Calculated properties

At the BEEF-vdW level, Ag7P3PbS12 in P21/c (remark: it relaxed far from the starting structure) shows an a of 11.148 Å, a lattice parameter b of 10.156 Å, a c-axis lattice parameter of 21.935 Å and a β of 119.29 degrees.

At the r2SCAN+D4 level, orthorhombic CuGeO3 in Pmma shows a m_spin(Cu) of 0.69 μ_B.

According to PBEsol, TaCl5 in C2/m has a calculated electronic band gap of 2.82 eV.

At the r2SCAN+rVV10, corrected for spin-orbit coupling level, O4SeTl2 in Pnma shows an E_f of -0.88 eV/atom. Measurements on it find a formation enthalpy of -151 kcal/mol (298 K).

At the SCAN level, oldhamite (CaS) shows a cell volume per atom of 22.9 Å3/atom. In the lab, CaS (Fm-3m) shows a volume of 23.03 Å³/atom (diffraction).

According to revPBE, Li2SO4·H2O in P21 has a cell volume per atom of 11.5 Å3/atom. Experiment gives it a volume of 10.33 Å³/atom (diffraction).

At the HSEsol level, CsCl-type CuY shows an a of 3.449 Å. Experiment gives CuY (Pm-3m) a = 3.476 Å (CsCl type, 298 K).

According to LAK, scheelite O4SrW has an a of 5.457 Å and a c-axis lattice parameter of 12.033 Å. In experiments on O4SrW (I41/a), a = 5.4 Å (tetragonal).

At the HSE06+D3 level, BaI4O12Pd in P1 shows a cell volume per atom of 15.9 Å3/atom. Measurements on it find a volume of 16.60 Å³/atom (293 K, diffraction).

According to vdW-DF3-opt2, B1 CZr has a longitudinal velocity of sound of 8.28 km/s, a v_T of 5.03 km/s and a Θ_D of 705 K. As measured, it has a longitudinal speed of sound of 8.24 km/s (298 K) and a Debye temperature of 700 K (from elastic constants, per gram-atom of alloy).

According to revPBE, La2MgO6Ti in P21/c has an electronic contribution to the dielectric constant of 5.15.

At the SCAN level, CsSe3YZn in Cmcm shows an a of 4.147 Å, a lattice parameter b of 16.019 Å and a c-axis lattice parameter of 10.948 Å. Experimentally, it has a = 4.141, b = 15.815, c = 10.928 Å (153 K, diffraction, on the paper's own axes).

At the PBEsol level, B1 NZr shows a cell volume per atom of 11.8 Å3/atom. As measured, it has a volume of 11.99 Å³/atom (diffraction).

At the optB86b-vdW level, B2 MgAg in Pm-3m shows an E_f of -0.24 eV/atom. As measured, it has a formation enthalpy of -9.2 kcal/mol, or -0.199 eV/atom (298 K).

According to r2SCAN+U, Ca2Fe2O5 in Pnma has an a of 5.449 Å, a lattice parameter b of 14.689 Å and a c-axis lattice parameter of 5.593 Å. Measurements on it find a = 5.425, b = 14.784, c = 5.593 Å (300 K, diffraction, on the paper's own axes).

At the r2SCAN0 level, monoclinic Al13Fe4 shows a net magnetization of 0.02 μ_B/atom.

At the r2SCANh level, 6H-perovskite Ba3O9Sb2Zn shows an electronic contribution to the dielectric constant of 3.77.

At the r2SCAN+D4 level, cubic CoSe2 shows a longitudinal velocity of sound of 4.91 km/s, a v_T of 2.88 km/s and a Θ_D of 372 K. Measurements on it find a Debye temperature of 345 K (calorimetric, low-temperature specific heat).

At the BEEF-vdW level, ClFeO in Pmmn shows a bulk elastic modulus of 36 GPa. In experiments on it, the bulk modulus is 45 GPa (ClFeO type, 6 K, XRD equation of state).

According to r²SCAN, fcc Ir in Fm-3m has a bulk elastic modulus of 381 GPa. Experimentally, Ir (Fm-3m) has a bulk modulus of 355 GPa (fcc, 300 K).

According to G0W0@HSE06, GeTe4Zr in Cmc21 (geometry from r2SCAN plus rVV10 nonlocal correlation) has a calculated direct band gap of 1.01 eV.

According to LC-ωPBE, Mo4O15Y2 in P21/c (geometry: r2SCAN) has a calculated electronic band gap of 10.31 eV. In the lab, it shows an optical gap of 3.5 eV (roughly, from a Tauc plot for an indirect gap, at an unstated temperature, by diffuse reflectance, on a powder).

At the PBE+D3 level, rocksalt ClRb shows a cell volume per atom of 35.7 Å3/atom. Experiment gives it a volume of 35.63 Å³/atom (diffraction).

At the G0W0@r2SCAN, plus r2SCAN's shift by spin-orbit coupling level, CsIO3 in R3m (on the r2SCAN structure) shows a calculated electronic band gap of 5.32 eV. In the lab, CsIO3 (R3m) shows a band gap of 4.2 eV (powder).